| crystal | symmetry | theory | mean atomic volume [Å³/atom] | measured |
|---|---|---|---|---|
| Al | Fm-3m | LDA | 16 | volume 16.41 Å³/atom (diffraction) |